Simulation summary

Crystal & Symmetry & System & Method & Remark & Result & observed \\
\hline
Mg2 O3 Zn1 & P-3m1 & +2% uniaxial strain along [0001] & rigid-ion Morse (force field) & - & volume per atom 9.5 Å^3/atom & - \\
Au & Fm-3m & - & GGA-PBEsol & - & volume per atom 17.0 Å^3/atom & volume = 16.96 Å³/atom (diffraction) \\
Li2 Nb1 O6 Ta1 & R3 & -0.75% uniaxial strain along [0001] & HSE06@PBE & - & calculated smallest valence-to-conduction band gap at the same k-point 5.522 eV & - \\
Na1 Nb1 S3 & R3c & - & revPBE & - & calculated energy gap 0.75 eV & - \\
W4Ge3Si5 & Cm & - & GGA-PBE & - & volume per atom 14.3 Å^3/atom & - \\
SnAl2GeO6 & R3 & -1.2% biaxial strain in the (0001) plane & GGA-PBEsol & - & average electron effective mass 0.69 m₀ & - \\
InSbS3 & C2/m & - & PET-OMAD-S+D3(BJ) (machine-learned potential) & - & E_f -0.46 eV/atom & - \\
CsSnClIBr & P4/mmm & -2.4% uniaxial strain along [100] & r²SCAN & - & σ (uniaxial, tension positive) -1.188 GPa & - \\
C1 N4 Ti4 V1 & R3m & - & PW91 & - & E_f -1.73 eV/atom & - \\
As2 Fe2 H2 O10 Pb1 & C2/m & -3% biaxial strain in the (100) plane, other dimensions held & GGA-PBE & doubtful & electronic DOS in a window of about ±0.4 eV centered on the Fermi energy 0.290 states/eV per atom; strain energy 14.71 meV atom⁻¹ & - \\
Bi2 Sb4 Te9 & - & 2D sheet, -2% biaxial strain in its plane & GGA-PBE & - & average electron effective mass 0.10 m₀ & - \\
ilmenite-type MgGeO3 & R-3 & - & GGA-PBE & - & average electron effective mass 0.34 m₀ & - \\
Hf1 Pt1 Si2 & Pmc2_1 & -1.2% biaxial strain in the (010) plane & r²SCAN & - & volume per atom 16.3 Å^3/atom & - \\
C2 N2 V1 Zr3 & R3m & - & PET-OMAD-S (machine-learned potential) & without LO-TO splitting & highest-frequency Γ mode without LO–TO splitting 648 1/cm & - \\
Ga3 Hf5 & P6_3/mcm & +1.2% biaxial strain in the (0001) plane & GGA-PBE & - & electronic DOS in a window of about ±0.4 eV centered on the Fermi energy 0.724 states/eV per atom & - \\
Al1 Hf2 Ni2 & P4/mbm & +0.8% biaxial strain in the (001) plane & GGA-PBE & - & (001) out-of-plane strain -0.939 % & - \\
Al1 As4 Ga3 & Pmm2 & -2% biaxial strain in the (100) plane & GGA-PBEsol & - & lowest optical phonon frequency at Γ (imaginary shown as negative) 69.64 1/cm & - \\
Cd2 S3 Se1 Zn2 & P3m1 & +1.5% biaxial strain in the (0001) plane & PET-OMAD-S (machine-learned potential) & - & strain energy 3.218 meV atom⁻¹; direction-averaged in-plane stress σ_ip (positive for tension) 1.481 GPa & - \\
Ag2 Ni3 O6 Pb2 & P-31m & - & PBE+U & - & volume per atom 15.5 Å^3/atom & - \\
Bi1 Cl1 Te1 & P6_3mc & +4.5% biaxial strain in the (0001) plane, other dimensions held & PBE+D3(BJ) & - & calculated smallest valence-to-conduction band gap at the same k-point 1.077 eV & Bi1 Cl1 Te1 (P63mc): band gap = 0.77 eV (an absorption edge that doping may raise slightly, at 5 K, by infrared transmission, on thin flakes) \\
Ba2PSbO6 & Fm-3m & - & PBE+D3 & - & calculated smallest valence-to-conduction band gap at the same k-point 2.261 eV & - \\
La1 P2 Ru2 & I4/mmm & -2.4% biaxial strain in the (110) plane & GGA-PBE & - & volume per atom 17.2 Å^3/atom & - \\
O6 Ti2 Zr1 & C2 & +1.5% biaxial strain in the (100) plane, other dimensions held & CHGNet 0.3.0 (machine-learned potential) & - & strain energy 3.196 meV atom⁻¹; direction-averaged in-plane stress σ_ip (positive for tension) 1.923 GPa & - \\
La1 Nb1 O6 Pb2 & P4/mmm & - & MACE-MPA-0 (machine-learned potential) & - & volume per atom 16.4 Å^3/atom & - \\